tetragonal F2OPu2S in P-4m2 | SevenNet-l3i5 (machine-learned potential) | volume per atom 17.3 A^3/atom
monoclinic GeSiTaV2Zr in Pm | PET-OMat-S (machine-learned potential) | volume per atom 15.8 A^3/atom
Bi2TaNbO8 in P2/c | PBEsol | volume per atom 15.6 A^3/atom
epsilon-OTi, biaxially strained by +1.5% in the (0001) plane | HSE06 | volume per atom 10.3 A^3/atom; vs measured: unstrained OTi (Fm-3m): volume 9.89 Å³/atom (diffraction)